Calculated properties

Compound  Space group  System  Theory  Remark  Result  experiment
tetragonal zinc silicate  I-42m, no. 121  -  DFT-PBEsol  -  cell volume per atom 12 Å3/atom  Zn2SiO4 (R-3): volume = 12.46 Å³/atom (diffraction)
trigonal Ta2WTi2C5  P3m1, no. 156  fixed Ta2WMo2C5 cell  DFT (r2SCAN)  -  average nearest-neighbor distance 2.199 angstrom; mean distance d_avg of the 6 nearest atoms from the Ti site 2.213 angstrom  -
L12 Pt3Ni  Pm-3m  +4.5% shear strain between [110] and [001]  vdW-DF-C09  doubtful  ΔE vs. the undeformed cell 10.42 meV/atom  -
monoclinic Sr3Ca3Ga4As8  C2, no. 5  -  PET-MAD-S 1.6 (machine-learned potential)  -  shear modulus (VRH average) 27.07 GPa; VRH-averaged elastic modulus E 68.27 GPa; Γ-point frequency of the computational cell's topmost phonon branch 253.1 cm⁻¹; mixing enthalpy with respect to C2/c Ca3Ga2As4 and C2/c Sr3Ga2As4 6.345 meV/atom; Poisson's ratio (Voigt–Reuss–Hill average) 0.261; speed of sound (longitudinal, polycrystalline) 4.298 km s⁻¹  -
NbO  Pm-3m  +0.5% uniaxial strain along [111]  hybrid DFT (HSE06)  -  cell volume per atom 12 Å3/atom  unstrained NbO (Pm-3m): volume = 12.44 Å³/atom (diffraction)
trigonal Ba3Hf2PbO9  P-3m1, no. 164  -  DFT-PBEsol  without LO-TO splitting  top zone-centre optical mode 783 cm⁻¹  -
rhombohedral YMg2SbO6  R3, no. 146  fixed YCd2SbO6 cell  DFT-PBEsol  without LO-TO splitting  top zone-centre optical mode 603 cm⁻¹  -
tetragonal Al5P4As  I-4, no. 82  pressure: 1 GPa  RS-DDH  -  theoretical direct band gap 2.616 eV  -